Li2MgTl (Fm-3m): theory against experiment

### Volume
| source | value | notes |
|---|---|---|
| LDA | 17.65 Å³/atom | calculated |
| PET-OMAD-S (machine-learned potential) | 18.55 Å³/atom | calculated |
| PBEsol | 18.47 Å³/atom | calculated |
| PET-OMat-S (machine-learned potential) | 19.19 Å³/atom | calculated |
| PET-MAD-S 1.6 (machine-learned potential) | 18.74 Å³/atom | calculated |
| rev-vdW-DF2 | 19.15 Å³/atom | calculated |
| SCAN | 17.96 Å³/atom | calculated |
| r2SCAN | 18.84 Å³/atom | calculated |
| PBE | 19.38 Å³/atom | calculated |
| r²SCAN+rVV10 | 18.57 Å³/atom | calculated |
| measured | 19.68 Å³/atom | diffraction |

### Lattice constant a
| source | value | notes |
|---|---|---|
| PBEsol | 6.668 Å | calculated |
| measured | 6.803 Å | diffraction |
| measured | 6.796 Å | diffraction |